{"formula": "CoSb2O6", "sg": "P42/mnm", "xc": "HSE06", "remark": "in its own antiferromagnetic order", "net moment [μB/atom]": 0.00}
{"formula": "Eu2O2(SO4)", "sg": "C2/c", "xc": "rVV10", "net moment [μB/atom]": 1.33}
{"formula": "intermetallic La3Ni", "sg": "Pnma, no. 62", "xc": "HSEsol", "net moment [μB/atom]": 0.00}
{"formula": "hcp Sc", "xc": "rVV10", "net moment [μB/atom]": 0.00}
{"formula": "Fe2Mo3O8", "sg": "P63mc", "xc": "vdW-DF2", "net moment [μB/atom]": 0.02}
{"formula": "rubidium iron molybdenum oxide (RbFeMo2O8)", "sg": "P-3m1, no. 164", "xc": "PBE", "remark": "in its own antiferromagnetic order", "net moment [μB/atom]": 0.00}
{"formula": "yttrium chromium oxide (YCrO4)", "sg": "I4_1/amd, no. 141", "xc": "rVV10", "net moment [μB/atom]": 0.17}
{"formula": "half-Heusler MnNiSb", "xc": "PBE", "net moment [μB/atom]": 1.33, "experiment": "saturation moment per atom = 1.33 μB (C1_b half-Heusler)"}
{"formula": "ruthenium vanadium silicide (Ru2VSi)", "sg": "Fm-3m, no. 225", "xc": "HSEsol", "remark": "in its own antiferromagnetic order", "net moment [μB/atom]": 0.00}
{"formula": "Th3P4-type Nd3Te4", "xc": "vdW-DF-cx", "remark": "4f moments left out", "net moment [μB/atom]": 0.00}
{"formula": "cesium gadolinium zinc telluride (CsGdZnTe3)", "sg": "Cmcm, no. 63", "xc": "PBEsol", "remark": "in its own antiferromagnetic order", "net moment [μB/atom]": 0.00}
{"formula": "dysprosium iron oxide (DyFeO3)", "sg": "Pnma, no. 62", "xc": "BLYP", "remark": "in its own antiferromagnetic order; 4f moments left out", "net moment [μB/atom]": 0.00}
{"formula": "jamesonite (Pb4FeSb6S14)", "xc": "revPBE", "remark": "it relaxed far from the starting structure; in its own antiferromagnetic order", "net moment [μB/atom]": 0.00}
{"formula": "red bronze KMo3O9", "xc": "optB86b-vdW", "net moment [μB/atom]": 0.00}
{"formula": "molybdenum fluoride (MoF5)", "sg": "C2/m, no. 12", "xc": "vdW-DF3-opt2", "net moment [μB/atom]": 0.00}
{"formula": "GdVO4", "sg": "I41/amd", "xc": "PBE+U", "remark": "in its own antiferromagnetic order", "net moment [μB/atom]": 0.00}
{"formula": "CrSi", "sg": "P213", "xc": "revTPSS", "net moment [μB/atom]": 0.29}
{"formula": "tetragonal KO2", "sg": "I4/mmm", "xc": "RPBE", "net moment [μB/atom]": 0.33}
{"formula": "Co2MnGe", "sg": "Fm-3m", "xc": "optB86b-vdW", "net moment [μB/atom]": 1.25, "experiment": "saturation moment per atom = 1.232 μB"}
{"formula": "EuIG (Eu3Fe5O12)", "xc": "PBE+D3", "net moment [μB/atom]": 0.65, "experiment": "saturation moment per atom = 0.139 μB (garnet, 0 K)"}
{"formula": "intermetallic Zr2Co", "sg": "I4/mcm, no. 140", "xc": "r2SCAN", "remark": "in its own antiferromagnetic order", "net moment [μB/atom]": 0.00}
{"formula": "CaFeSi2O6", "sg": "C2/c, no. 15", "xc": "AM05", "net moment [μB/atom]": 0.40}
{"formula": "Fe2MnGa", "sg": "Fm-3m", "xc": "PBE0", "remark": "in its own antiferromagnetic order", "net moment [μB/atom]": 0.00}
{"formula": "spinel CdCr2Se4", "xc": "MS2", "net moment [μB/atom]": 0.86, "experiment": "saturation moment per atom = 0.8443 μB (single crystal, 4.5 K, dc saturation magnetization at 60 kOe)"}